Compound, Symmetry, Case, Theory, Remark, Result, experimental value
PdAuIn₂, P4/mmm, -, PBEsol+SOC, doubtful: it includes the strain energy of another functional's geometry, ΔEf -0.30 eV per atom, -
Zn₄S₂SeTe, I-42m, -, rSCAN, doubtful: it includes the strain energy of another functional's geometry, ΔEf -0.80 eV per atom, -
BaPdGe₃, I4mm, -3% [110] uniaxial strain, MS0, -, density of states within about 0.2 eV of the Fermi energy 0.362 states/eV per atom; elastic strain energy 5.158 meV per atom; axial stress under uniaxial loading (tensile positive) -3.110 GPa, -
TlAuI₂, C2/m, +0.5% [001] uniaxial strain, DFT (r2SCAN), -, "wavenumber of the lowest-lying optical phonon at the Brillouin zone centre (negative if imaginary) 26.88 cm⁻¹; mean clamped-ion dielectric constant 5.070; n_avg (long-wavelength limit, mean over directions) 2.252", -
YFe₂Ga₂C, P4/mmm, -, optB88-vdW, -, ΔEf -0.40 eV per atom, -
HfTa₂NbC₄, Pmmm, in the VTa₂NbC₄ lattice, HISS, -, density of states within about 0.2 eV of the Fermi energy 0.235 states/eV per atom, -
W2P3, P-6m2, -, DFT (r2SCAN), -, V/N 15.7 Å^3/atom, -
delafossite copper indium oxide, R-3m, "+1.5% [11-20] uniaxial strain, lateral dimensions fixed", DFT (r2SCAN), without LO-TO splitting, highest optical phonon frequency at Γ 661 cm⁻¹, "unstrained CuInO2 (3-layer polytype, R-3m): highest zone-centre phonon 678 cm⁻¹ (powder, Raman)"
Ti₆Mn₃Tl₂In, Cmmm, -, rSCAN, -, density of states within about 0.4 eV of the Fermi energy 0.580 states/eV per atom, -
CdHgZn₂S₄, R3m, -, r2SCAN+D3(BJ), -, calculated band-gap energy 1.08 eV, -
TaWV2Ge2, P4mm, -, MACE-MPA-0 (machine-learned potential), doubtful: the cell and its end members may not have kept one structure, excess enthalpy over a mechanical mixture of P4/nmm TaVGe and P4/nmm WVGe 9.245 meV per atom, -
tetragonal barium molybdate(VI), -, +1.5% biaxial strain parallel to (001), DFT (r2SCAN), -, V/N 17.0 Å^3/atom, "unstrained BaMoO4 (I41/a): volume 16.67 Å³/atom (298 K, diffraction)"
SrMg₄S₂O₃, Cm, -, MACE-MPA-0 (machine-learned potential), doubtful: the cell and its end members may not have kept one structure, excess enthalpy over a mechanical mixture of C2/m SrMg₄S₅ and C2/m SrMg₄O₅ 90.71 meV per atom, -
CsBeCl₃, C2/m, -, DFT (PBEsol), -, incompressibility 11 GPa, -
MgZnAl, I4mm, -, DFT (PBEsol), -, calculated band-gap energy 0.00 eV, -
Sr₃Zn₂P₄, C2/m, -, DFT (r2SCAN), -, ΔEf -1.02 eV per atom, -
Mg₂Sn₂P₃Sb, C2, -, SevenNet-0 (machine-learned potential), -, arithmetic mean of the Voigt and Reuss shear moduli 16.16 GPa; Young's modulus (Voigt–Reuss–Hill average) 43.64 GPa; maximum phonon frequency at Γ (simulation cell) 335.6 cm⁻¹; Poisson's ratio (Voigt–Reuss–Hill average) 0.350; isotropic aggregate VP 4.308 km/s; S-wave velocity of the polycrystalline material 2.070 km/s, -
TiSi, P4/mmm, on the lattice of TiAl, DFT (LDA), doubtful, mean magnitude of the group velocity on the Fermi surface 4.514 10⁵ m/s, -
arsenic(III) telluride, Pnma, -, rVV10, -, ρ_calc 5.589 g/cm^3; nearest-neighbor distance averaged over all atoms 2.762 Å; length of lattice vector a 13.67 Å; b-axis length 4.094 Å; lattice parameter c 11.31 Å; mean first-shell distance ⟨R⟩ for the Te site 2.801 Å, "As2Te3 (monoclinic, C2/m): density 6.25 g/cm³"
TiIrRhPt, Pmmm, -, hybrid DFT (HSE06), -, calculated band-gap energy 0.00 eV, -
ZnInAlSe₃S, P1, -, hybrid DFT (HSE06), -, V/N 25.4 Å^3/atom, -
NaLi₂AcP₂, P-3m1, -4.5% biaxial strain parallel to (0001), hybrid DFT (HSE06), -, calculated lowest direct band-gap energy E_dir 1.592 eV, -
AgAlTeSe, Pm, -, DFT (PBEsol), -, isotropic aggregate VP 3.567 km/s; S-wave velocity of the polycrystalline material 1.706 km/s; Debye temperature from elastic wave velocities 190.2 K, -
HfSnO₄, C2/c, -, DFT (r2SCAN), -, ρ_calc 8.825 g/cm^3; nearest-neighbor distance averaged over all atoms 2.026 Å; length of lattice vector a 6.840 Å; b-axis length 10.55 Å; lattice parameter c 5.047 Å; β (conventional cell) 131.7 degrees, -
HfCr₂SiC₄, P3m1, -, DFT (PBEsol), -, incompressibility 200 GPa, -
InSn, P4/mmm, +2% [100] uniaxial strain, optB88-vdW, "doubtful: the k-mesh, or the interpolation on it, may be too coarse", wavenumber of the lowest-lying optical phonon at the Brillouin zone centre (negative if imaginary) 22.14 cm⁻¹, -
CaPbHf2O6, Imm2, -, DFT (PBEsol), without LO-TO splitting, highest optical phonon frequency at Γ 789 cm⁻¹, -
In₂GaN₃, P-3m1, -, PET-OMat-S+D3(BJ) (machine-learned potential), -, "directionally averaged lattice thermal conductivity κL at 300 K 4.168 W/(m K); lattice thermal conductivity κ⊥ (normal to c) at 300 K 4.041 W/(m K); phonon thermal conductivity along the c-axis at 300 K 4.422 W/(m K); isotopically pure lattice thermal conductivity κ_pure at 300 K, averaged over x, y and z 4.172 W/(m K)", -
MgScCuZn, F-43m, -, N12-SX, -, calculated band-gap energy 0.00 eV, -
lithium metaaluminate, P3m1, -, DFT (PBEsol), -, "wavenumber of the lowest-lying optical phonon at the Brillouin zone centre (negative if imaginary) 263.5 cm⁻¹; directionally averaged lattice thermal conductivity κL at 300 K 27.59 W/(m K); lattice thermal conductivity κ⊥ (normal to c) at 300 K 34.10 W/(m K); phonon thermal conductivity along the c-axis at 300 K 14.59 W/(m K); isotopically pure lattice thermal conductivity κ_pure at 300 K, averaged over x, y and z 28.37 W/(m K)", "LiAlO2 (P41212): thermal conductivity 13.5 W/(m K) (300 K, experimental value quoted from Ortiz et al.)"
Ga₃Al₂P₅, R3m, -, hybrid DFT (HSE06), -, calculated band-gap energy 2.28 eV, -
HfZrIn, P4/nmm, -3.6% biaxial strain parallel to (110), DFT (LDA), -, calculated band-gap energy 0.00 eV, -